Within DFT (r2SCAN), ReFeNi2 in P-1 is found to have an average volume per atom of 12 Å^3/atom.

Within DFT (r2SCAN), Zr2RuO6 in P2_1/c is found to have an average volume per atom of 12 Å^3/atom.

Within DFT (r2SCAN), Na2Os2Sb5 in Fmmm (no spin) is found to have an average volume per atom of 26 Å^3/atom.

LaCo2As3 in P-1 was studied in r²SCAN+rVV10, where its average volume per atom equals 19 Å^3/atom.

Hf2MoO6 in P-1 was studied in r²SCAN+U, where its average volume per atom equals 11 Å^3/atom.

Within DFT (r2SCAN), Cr3S4 in I41/amd is found to have an average volume per atom of 18 Å^3/atom. Experiment gives Cr3S4 (C2/m) a volume of 15.71 Å³/atom (diffraction).

Within DFT (r2SCAN), Ba3MoOSe4 in P-1 is found to have an average volume per atom of 31 Å^3/atom.

NbWO4 in P2_1 was studied in DFT (r2SCAN), where its average volume per atom equals 11 Å^3/atom.